Calculated properties

crystal  space group  system  functional  volume [Å³/atom]  experimental value
cubic Ti$_{4}$BN$_{3}$  Pm$\bar{3}$m, cubic  -  mBEEF  9.8  -
tetragonal Ba$_{2}$Al$_{4}$Si$_{3}$Sn  P$\bar{4}$m2, tetragonal  -  AM05  22.7  -
monoclinic SrH$_{2}$SnO$_{2}$BrCl  Cm, monoclinic  -  AM05  18.4  -
monoclinic Ba$_{2}$Ca$_{2}$Au$_{4}$As$_{3}$P  Cm, monoclinic  at 2 GPa  HSE06  23.6  -
orthorhombic lanthanum yttriate  -  -1.2% biaxial strain in the (001) plane  PET-OMAD-S (machine-learned potential)  15.0  -
D022 TaPd$_{3}$  I4/mmm, tetragonal  +1.5% biaxial strain in the (001) plane  EAM (force field)  15.8  unstrained TaPd3 (I4/mmm): volume 15.01 Å³/atom (diffraction)
orthorhombic NaLiClBr  Pmm2, orthorhombic  -  r²SCAN+rVV10  26.5  -
trigonal Ta$_{2}$Si$_{3}$C$_{5}$  P3m1, trigonal  -  MACE-MPA-0 (machine-learned potential)  12.1  -